Crystal & Symmetry & Case & Method & Remark & Result & lab value \\
\hline
Cd₃HgTe₄ & Pc, no. 7 & - & Stillinger-Weber (force field) & - & volume 34 Å³/atom & - \\
AlCoCu & I4mm, no. 107 & - & LDA & - & density of states within about 0.2 eV of the Fermi level 0.491 states/eV per atom; mean Fermi velocity 3.859 10⁵ m/s & - \\
CSe₂ & Cmce, no. 64 & at 3 GPa & mBEEF & - & hole mass (harmonic mean over directions) 0.513 m_e & - \\
Sr3CoBi2O9 & P-3m1 & - & SevenNet-0 (machine-learned potential) & - & lowest optical phonon at the zone centre (negative if imaginary) -152.7 cm⁻¹ & - \\
TaNb2MoS8 & Pmm2 & at 1.5 GPa & rev-vdW-DF2 & - & density of states within about 0.4 eV of the Fermi level 0.589 states/eV per atom & - \\
RbNbO3 & R3m & on the lattice of KNbO3 & PBEsol & - & bulk modulus 157 GPa & - \\
Bi₂Hf₆Sn & P6̄2m, no. 189 & +3% axial strain in the [0001] direction & r²SCAN & - & lattice constant a 7.589 Å; lattice constant c 4.166 Å; density 12.85 g/cm³; mean distance to the nearest neighbour 2.904 Å; shortest distance from Bi to its first shell of neighbours 2.919 Å; longest distance from Bi to its first shell of neighbours 3.117 Å & - \\
AgCaCl₆ & R3̄m, no. 166 & - & LDA & without LO-TO splitting & highest zone-center phonon 304 cm-1 & - \\
Cd₅Hg₆Se₄Te₈Zn & Fmm2, no. 42 & +1.2% [100]/[010] shear strain & r²SCAN & doubtful: the gap is so narrow that the bands may be crossed or inverted & theoretical band gap 0.1 eV & - \\
Fe₃Mn₂Ni₅ & P4/mmm, no. 123 & - & MACE-MPA-0 (machine-learned potential) & - & shear modulus (Hill average) 77.72 GPa; Young's modulus (Hill average) 195.9 GPa; elastic constant C11 236.0 GPa; elastic constant C12 25.90 GPa; elastic constant C13 122.4 GPa; elastic constant C33 261.8 GPa & - \\
C₁₆H₈F₆O₆S₂ & P1̄, no. 2 & at 0.5 GPa & N12 & doubtful & hole mass (harmonic mean over directions) 3.279 m_e & - \\
VWCr4 & Pmma & - & PBEsol & - & formation energy 0.1 eV/atom & - \\
CClN & R3m & - & TASK & doubtful & electron effective mass 2.08 m_e & - \\
BaNaNiF6 & C2 & - & HSE06 & - & magnetic moment 0.1 μB/atom & - \\
PRhTi & Pnma, no. 62 & lattice fixed to that of ZrRhP & HSEsol & - & density of states within about 0.4 eV of the Fermi level 0.232 states/eV per atom & - \\
Mo₈Nb & I4/mmm, no. 139 & - & PET-OMat-S (machine-learned potential) & without LO-TO splitting & highest zone-center phonon 258 cm-1 & - \\
Cu₃InSrTe₄ & Ama2, no. 40 & - & r²SCAN & - & volume 28 Å³/atom & - \\
Ag₂S₄SnZn & I4̄2m, no. 121 & at 3 GPa & HSE06 & - & theoretical band gap 1.5 eV & - \\
C₂H₃P & Cmc2₁, no. 36 & - & HSE06+D3 & doubtful: two programs disagree under rVV10 & lattice constant a 6.560 Å; lattice constant b 5.765 Å & - \\
BrCN & P4/nmm, no. 129 & - & HSE06+D3 & - & lattice constant a 5.099 Å; lattice constant c 5.759 Å; density 2.349 g/cm³; mean distance to the nearest neighbour 1.363 Å; shortest distance from C to its first shell of neighbours 1.157 Å; longest distance from C to its first shell of neighbours 1.157 Å & BrCN (Pmmn): density = 2.005 g/cm³ \\
tetragonal perovskite BaO₃Ti & - & - & r²SCAN & - & lowest optical phonon at the zone centre (negative if imaginary) -126.3 cm⁻¹; mean electronic relative permittivity 5.455; long-wavelength refractive index (mean over directions) 2.336; birefringence (extraordinary less ordinary index) -0.153 & electronic permittivity = 5.76 (approximate, square of visible refractive index 2.4), refractive index = 2.4 (average index), size of the birefringence = 0.097 (single crystal, at 450 nm) \\
Cu₅NbRuW & Pmm2, no. 25 & lattice fixed to that of NbWRuCo₅ & SG4 & - & density of states within about 0.2 eV of the Fermi level 0.872 states/eV per atom & - \\
IrGeTe4 & P2/m & - & r²SCAN & - & density of states within about 0.2 eV of the Fermi level 0.356 states/eV per atom & - \\
Ru₃Ta & Pm3̄m, no. 221 & - & r²SCAN+SOC & - & density of states within about 0.2 eV of the Fermi level 1.055 states/eV per atom; mean Fermi velocity 4.988 10⁵ m/s & - \\
NbW3Se7Te & P3m1 & -3% uniaxial strain along [1-100] & r²SCAN+D3(BJ) & - & volume 21 Å³/atom & - \\
Al₅Mn₂V & I4/mmm, no. 139 & - & optB86b-vdW & doubtful: it includes the strain energy of another functional's geometry & formation energy -0.3 eV/atom & - \\
CrNa₃O₄ & I4̄2m, no. 121 & - & LAK & doubtful: it includes the strain energy of another functional's geometry & formation energy -2.0 eV/atom & - \\
S₆TiVZr & P3m1, no. 156 & - & rev-vdW-DF2 & - & formation energy -1.3 eV/atom & - \\
NbMnC & P-62m & - & LDA & doubtful: it includes the strain energy of another functional's geometry & formation energy -0.4 eV/atom & - \\
Cl₂Sr & Pnnm, no. 58 & lattice fixed to that of CaCl₂ & PBE0 & - & theoretical band gap 7.8 eV & unstrained Cl2Sr (Fm-3m): band gap = 7.5 eV (Cl K and L2) \\
C10H6Cl2N2S2 & P-1 & at 2 GPa & rVV10 & - & lowest optical phonon at the zone centre (negative if imaginary) 68.16 cm⁻¹ & - \\
Mg3MoO6 & C2/m & - & HSE06 & - & theoretical band gap 3.2 eV & - \\